Rb₂LiGa₃F₁₂ [R3̄m] by r2SCAN meta-GGA -> volume 14.4 Å³ per atom
Ba₅Sn₄ [C2/m] by r2SCAN meta-GGA -> volume 41.2 Å³ per atom
Tl₂Ti₄O₉ [C2/m] by r2SCAN meta-GGA -> volume 14.0 Å³ per atom; vs lab value: volume = 13.78 Å³/atom (diffraction)
barium imide [Cmcm] by r2SCAN meta-GGA -> volume 18.2 Å³ per atom
CaLaCrWO₆ [Pc] by r2SCAN+U -> volume 12.0 Å³ per atom
Y₆As₂P₃S [C2/m] by r2SCAN meta-GGA -> volume 23.2 Å³ per atom
MgRuZn [Imma] by r2SCAN meta-GGA -> volume 15.7 Å³ per atom
EuMgZnAs2 [P3m1] by r2SCAN meta-GGA -> volume 22.9 Å³ per atom